{"compound": "ZnO (zinc oxide)", "space_group": "No. 156", "method": "r²SCAN", "onset of strong absorption (10 per μm) [eV]": 3.049, "reflectance at 589 nm [%]": 12.51, "refractive index at 589 nm": 2.038, "extinction coefficient at 589 nm": 0.297, "refractive index at 193 nm": 2.011, "extinction coefficient at 193 nm": 0.402, "experiment": "ZnO (zincite, P63mc): refractive index 2.008 (at 589 nm)"}
{"compound": "PbMg2Cl6 (lead magnesium chloride)", "space_group": "No. 162", "system": "sheared by +2.25% between the [1-100] and [11-20] axes", "method": "BEEF-vdW", "onset of strong absorption (10 per μm) [eV]": 4.425, "reflectance at 589 nm [%]": 10.60, "refractive index at 589 nm": 1.965, "extinction coefficient at 589 nm": 0.000, "refractive index at 193 nm": 1.200, "extinction coefficient at 193 nm": 0.519}
{"compound": "TiSHBr", "space_group": "No. 160", "system": "in the TiSHCl lattice", "method": "HSE06+D3", "onset of strong absorption (10 per μm) [eV]": 2.376, "reflectance at 589 nm [%]": 29.18, "refractive index at 589 nm": 3.349, "extinction coefficient at 589 nm": 0.006, "refractive index at 193 nm": 1.520, "extinction coefficient at 193 nm": 2.135}
{"compound": "CuCd2InS4", "space_group": "Cm", "method": "HSE", "onset of strong absorption (10 per μm) [eV]": 3.177, "reflectance at 589 nm [%]": 19.41, "refractive index at 589 nm": 2.541, "extinction coefficient at 589 nm": 0.272, "refractive index at 193 nm": 2.627, "extinction coefficient at 193 nm": 1.556}
{"compound": "Ga4P3Bi", "space_group": "No. 121", "method": "HLE17", "onset of strong absorption (10 per μm) [eV]": 1.899, "reflectance at 589 nm [%]": 39.08, "refractive index at 589 nm": 4.115, "extinction coefficient at 589 nm": 0.925, "refractive index at 193 nm": 1.359, "extinction coefficient at 193 nm": 2.364}
{"compound": "cubic double perovskite Sr2AlTaO6", "system": "under biaxial strain of +1% in the (110) plane", "method": "GGA-PBEsol", "onset of strong absorption (10 per μm) [eV]": 4.333, "reflectance at 589 nm [%]": 14.89, "refractive index at 589 nm": 2.257, "extinction coefficient at 589 nm": 0.000, "refractive index at 193 nm": 2.004, "extinction coefficient at 193 nm": 0.664}
{"compound": "HfO2 (hafnium oxide)", "space_group": "No. 205", "system": "in the PtO2 lattice", "method": "GGA-PBEsol", "onset of strong absorption (10 per μm) [eV]": 5.128, "reflectance at 589 nm [%]": 16.80, "refractive index at 589 nm": 2.389, "extinction coefficient at 589 nm": 0.000, "refractive index at 193 nm": 3.016, "extinction coefficient at 193 nm": 1.895, "experiment": "unstrained HfO2 (phase not stated): refractive index 1.95 (infrared)"}
{"compound": "SrGeP2O8", "space_group": "No. 12", "system": "ε_biax = +2.4% in the (001) plane, all other strains zero", "method": "GGA-PBEsol", "onset of strong absorption (10 per μm) [eV]": 5.016, "reflectance at 589 nm [%]": 8.048, "refractive index at 589 nm": 1.792, "extinction coefficient at 589 nm": 0.000, "refractive index at 193 nm": 1.830, "extinction coefficient at 193 nm": 0.253}
{"compound": "BaNiCl6 (barium nickel chloride)", "space_group": "No. 166", "method": "HSE", "onset of strong absorption (10 per μm) [eV]": 1.678, "reflectance at 589 nm [%]": 35.65, "refractive index at 589 nm": 3.186, "extinction coefficient at 589 nm": 1.510, "refractive index at 193 nm": 1.457, "extinction coefficient at 193 nm": 0.011}
{"compound": "Ge", "space_group": "No. 96", "method": "revPBE0", "onset of strong absorption (10 per μm) [eV]": 2.064, "reflectance at 589 nm [%]": 49.56, "refractive index at 589 nm": 5.707, "extinction coefficient at 589 nm": 0.522, "refractive index at 193 nm": 1.081, "extinction coefficient at 193 nm": 3.042, "experiment": "Ge (Fd-3m): refractive index 4.1 (at 2000 nm)"}
{"compound": "Zn3Al2S5Se", "space_group": "No. 146", "system": "ε_biax = +3% in the (0001) plane, all other strains zero", "method": "HSE", "onset of strong absorption (10 per μm) [eV]": 4.405, "reflectance at 589 nm [%]": 14.91, "refractive index at 589 nm": 2.258, "extinction coefficient at 589 nm": 0.000, "refractive index at 193 nm": 2.748, "extinction coefficient at 193 nm": 1.565}
{"compound": "Sr5BiPO2", "space_group": "No. 8", "system": "in the Ba5BiPO2 lattice", "method": "r²SCAN", "onset of strong absorption (10 per μm) [eV]": 1.886, "reflectance at 589 nm [%]": 30.84, "refractive index at 589 nm": 3.313, "extinction coefficient at 589 nm": 0.746, "refractive index at 193 nm": 1.226, "extinction coefficient at 193 nm": 1.171}
{"compound": "YLuH2O2S2", "space_group": "No. 6", "system": "under biaxial strain of -1.2% in the (001) plane", "method": "r²SCAN", "onset of strong absorption (10 per μm) [eV]": 4.011, "reflectance at 589 nm [%]": 15.66, "refractive index at 589 nm": 2.310, "extinction coefficient at 589 nm": 0.000, "refractive index at 193 nm": 2.247, "extinction coefficient at 193 nm": 1.375}
{"compound": "GeSe2", "space_group": "No. 92", "system": "sheared by +4.5% between the [100] and [001] axes", "method": "GGA-PBEsol", "onset of strong absorption (10 per μm) [eV]": 1.645, "reflectance at 589 nm [%]": 40.86, "refractive index at 589 nm": 3.768, "extinction coefficient at 589 nm": 1.659, "refractive index at 193 nm": 1.816, "extinction coefficient at 193 nm": 2.008, "experiment": "unstrained GeSe2 (phase not stated): refractive index 2.65 (at 589 nm, least principal value)"}
{"compound": "N", "space_group": "No. 205", "method": "rev-vdW-DF2", "onset of strong absorption (10 per μm) [eV]": 8.471, "reflectance at 589 nm [%]": 3.036, "refractive index at 589 nm": 1.422, "extinction coefficient at 589 nm": 0.000, "refractive index at 193 nm": 1.597, "extinction coefficient at 193 nm": 0.000, "experiment": "N2 (Pa-3): refractive index 1.252 (film, at 670 nm, 19 K, two-angle laser interferometry)"}
{"compound": "K2NiF4-type Ca2GeO4", "space_group": "No. 139", "system": "under biaxial strain of +1.5% in the (100) plane", "method": "SCAN", "onset of strong absorption (10 per μm) [eV]": 5.007, "reflectance at 589 nm [%]": 10.58, "refractive index at 589 nm": 1.964, "extinction coefficient at 589 nm": 0.000, "refractive index at 193 nm": 2.565, "extinction coefficient at 193 nm": 0.450}